Calculated properties

[revPBE+D3(BJ)] SnGe2Si3N8 [C2, no. 5]: mean electron effective mass = 0.31 electron masses
[DFT (r2SCAN)] Zn5SSe3Te [Imm2]: mean electron effective mass = 0.14 electron masses
[DFT (r2SCAN)] HfZrSi2Se8 [I-4m2, no. 119]: mean electron effective mass = 0.23 electron masses
[LAK] AlB3N2P2 [R3m], at 9 GPa: mean electron effective mass = 0.42 electron masses
[DFT-PBEsol] SnSi3O8 [C2], +3% uniaxial strain along [010], other dimensions held: mean electron effective mass = 0.77 electron masses
[DFT-PBEsol] Ge2Si3 [Imm2, no. 44], +1% uniaxial deformation along [001] (remark: doubtful): mean electron effective mass = 0.26 electron masses
[DFT-PBEsol] monoclinic HfO2 [P21/c]: mean electron effective mass = 1.26 electron masses
[LAK] ZrSiC2 [R3m, no. 160], at 2.5 GPa: mean electron effective mass = 0.74 electron masses
[DFT (r2SCAN)] InGaAlN3 [Cm]: mean electron effective mass = 0.18 electron masses
[DFT (r2SCAN)] MgCd2ZnTe4 [Cm, no. 8]: mean electron effective mass = 0.13 electron masses
[WC] La2ScAlO6 [P4/mmm, no. 123], at 8 GPa: mean electron effective mass = 0.53 electron masses
[DFT-PBEsol] wurtzite-derived ZnSiN2, -3% [001] uniaxial strain, lateral dimensions fixed: mean electron effective mass = 0.35 electron masses
[TASK] Sc3C2F [P-3m1, no. 164]: mean electron effective mass = 0.50 electron masses
[DFT-PBEsol] HfSi3O8 [P2/m], on the lattice of GeSi3O8: mean electron effective mass = 0.82 electron masses
[PBE+D3(BJ)] ZnPb3O4 [P4mm, no. 99], -0.5% uniaxial deformation along [100]: mean electron effective mass = 0.45 electron masses
[optB88-vdW] WMoS2Se2 [P-6m2]: mean electron effective mass = 0.65 electron masses
[PBE+D3(BJ)] Sn5S3Se7 [Cm, no. 8], biaxial ε_∥ = +1.6%, (010) plane (remark: doubtful: the k-points may have missed a band edge, or a crossing of bands): mean electron effective mass = 0.32 electron masses
[DFT-PBE] SnGe5N8 [F-43m, no. 216], +0.8% uniaxial deformation along [001]: mean electron effective mass = 0.14 electron masses
[DFT-PBE] 10H-SiC [P3m1, no. 156], +3.6% uniaxial deformation along [1-100]: mean electron effective mass = 0.43 electron masses [observed: unstrained SiC (alpha, wurtzite, P63mc): electron mass 0.6 m_e (300 K)]
[LAK] In2YAlN4 [I-4, no. 82]: mean electron effective mass = 0.29 electron masses
[DFT (LDA)] baddeleyite-type TaNO, +1.5% [100] uniaxial strain, lateral dimensions fixed: mean electron effective mass = 0.87 electron masses
[GLLB-SC] defect chalcopyrite CdGa2Se4, biaxial ε_∥ = +1%, (110) plane: mean electron effective mass = 0.17 electron masses [observed: unstrained CdGa2Se4 (I-4): electron mass 0.14 m_e (single crystal, 13 K, analysis of measured exciton spectra)]
[SCAN] GaAl2BN4 [P3m1, no. 156]: mean electron effective mass = 0.31 electron masses
[RPBE] Ga2Se3 [P6_122, no. 178], at 6 GPa: mean electron effective mass = 0.35 electron masses